Computed values

* TaNbN₂ (tantalum niobium nitride) (P-6m2), -1% isotropic strain within the (0001) plane: DFT (LDA) electronic density of states near the Fermi level (within about 0.2 eV) 0.190 states/eV per atom, mean Fermi speed 4.163 10⁵ m/s
* hexagonal Na3Sb (P63/mmc): DFT (r2SCAN) computed lowest direct band-gap energy E_dir 0.985 eV; vs expt.: band gap = 1.1 eV (hexagonal, Na3As type, n-type)
* TaNbAsP (Pmm2): DFT-PBEsol (remark: doubtful) electronic density of states near the Fermi level (within about 0.2 eV) 0.145 states/eV per atom
* intermetallic CoMn (P-6m2): DFT-PBEsol (remark: doubtful) volume per atom 10.0 Å³/atom
* ScBN2 (P-62m): rev-vdW-DF2 volume per atom 10.7 Å³/atom
* Mn₃ZnO₄ (manganese zinc oxide) (R-3m): SCAN magnetic moment per atom 1.88 μB per atom
* Mn2AlSb (P21), -0.8% biaxial strain in the (100) plane: DFT-PBE maximum first-shell bond length around manganese 3.096 Å, out-of-plane strain ε⊥ for the (100) orientation 0.649 %
* LaYAl₂O₆ (lanthanum yttrium aluminum oxide) (R32), +3.6% [11-20] uniaxial strain, lateral dimensions fixed: DFT-PBEsol (remark: doubtful: the cells may differ in a second way, such as a distortion that only some of them made, so their differences needn't come from the stated change) hole eff. mass (directional harmonic avg.) 1.023 m0, strain energy 13.11 meV per atom
* Hg4S3Te (P3m1): AM05 computed bandgap 0.00 eV
* ZrSi₂O₆ (C222), under an applied pressure of 4.5 GPa: LAK computed bandgap 5.18 eV
* SnSiSe4 (C2), -4.5% biaxial strain in the (010) plane, other dimensions held: DFT-PBEsol strain energy 14.46 meV per atom, average of the two in-plane principal stresses (tension taken as positive) -1.779 GPa
* PbZnO₂ (lead zinc oxide) (P4mm), -1.2% [110] uniaxial strain: rev-vdW-DF2 strain energy 1.257 meV per atom, uniaxial stress σ (positive in tension) -2.028 GPa
* AgAlTe₂ (silver aluminum telluride) (Pm): DFT-PBEsol unit cell dimension a 7.408 Å, cell parameter along the b axis 7.802 Å, c 7.467 Å, density ρ 6.012 g/cm3, mean nearest-neighbour distance 2.704 Å, lattice angle β of the conventional cell 93.19 deg
* Ba₂H₃NO₆ (P-62m), +2% [0001] uniaxial strain, lateral dimensions fixed: DFT (r2SCAN) strain energy 0.970 meV per atom, uniaxial stress σ (positive in tension) 1.762 GPa
* BaYMn2O5 (P4/mmm), spins ferromagnetic: DFT-PBEsol volume per atom 12.3 Å³/atom; vs expt.: BaYMn2O5 (P4/nmm): volume = 13.08 Å³/atom (diffraction)
* LaSi2TaO8 (I-4m2): DFT-PBE (remark: doubtful) hole eff. mass (directional harmonic avg.) 1.354 m0
* Bi₂Te₃ (bismuth telluride) (R-3m), -2% isotropic strain within the (0001) plane: PBE+D3(BJ) hole eff. mass (directional harmonic avg.) 0.068 m0, strain energy 5.486 meV per atom, average of the two in-plane principal stresses (tension taken as positive) -1.337 GPa; vs expt.: unstrained Bi2Te3 (R-3m): hole mass = 0.2 m_e (300 K)
* InS (indium sulfide) (C2/m), at the lattice parameters of InSe: SevenNet-0+D3(BJ) (machine-learned potential) (remark: without LO-TO splitting) highest-frequency Γ mode without LO–TO splitting 262 1/cm; vs expt.: unstrained InS (Pnnm): highest zone-centre phonon = 317.6 cm⁻¹ (single crystal, 300 K, Raman scattering)
* WSSe (Cm): PBE+D3(BJ) (remark: doubtful) electron effective mass 0.48 m0
* tetragonal BaTiO3 (P4mm), -1.5% biaxial strain in the (001) plane: DFT-PBEsol static k value 97.8; vs expt.: unstrained BaTiO3 (P4mm): static permittivity = 1200 (at 1 MHz)
* Ge₂OF₂ (C2/m), -1.5% isotropic strain within the (001) plane: DFT (LDA) computed bandgap 2.95 eV
* rutile-type CoF₂, at the lattice parameters of MnF₂: PBE+U largest atomic spin magnetic moment 2.804 Bohr magnetons; vs expt.: unstrained CoF2 (P42/mnm): ordered moment = 2.57 μB (for Co, at a low temperature)
* InAl₇N₈ (indium aluminum nitride) (Pm): DFT-PBEsol volume per atom 11.0 Å³/atom
* Li4Cd2SnGeS8 (Pm): MACE-MPA-0 (machine-learned potential) volume per atom 22.7 Å³/atom
* InGaPSb (Pmm2): DFT (LDA) volume per atom 26.5 Å³/atom
* Hg₂ZnSTe₂ (P3m1): DFT-PBE heat of formation -0.20 eV atom⁻¹
* Ga₄S₃Te₃ (Immm), under an applied pressure of 4 GPa: PET-OMat-S (machine-learned potential) volume per atom 21.4 Å³/atom
* MgZnO₂ (magnesium zinc oxide) (R-3m), +2% [1-100] uniaxial strain, lateral dimensions fixed: DFT-PBEsol mean nearest-neighbour distance 2.120 Å, shortest O nearest-neighbour distance 2.111 Å, maximum first-shell bond length around oxygen 2.171 Å
* In2SeS (Pmn21): DFT-PBE minimum optical phonon frequency ω_min at the Γ point (imaginary modes negative) 34.53 1/cm, orientationally averaged electronic relative permittivity εr,∞ 9.763, directionally averaged long-wavelength refractive index 3.125
* YPb3 (Pm-3m): DFT-PBEsol density ρ 10.62 g/cm3, mean nearest-neighbour distance 3.399 Å, unit cell dimension a 4.807 Å, avg. NN distance at the Pb site (12 neighbors) 3.399 Å; vs expt.: a = 4.823 Å (diffraction)
* CdHg4S5 (I-4m2), +4.5% uniaxial strain along [110]: DFT-PBE volume per atom 27.0 Å³/atom
* AgInSTe (P1), P1 order with 58% unlike pairs: DFT-PBE heat of formation -0.33 eV atom⁻¹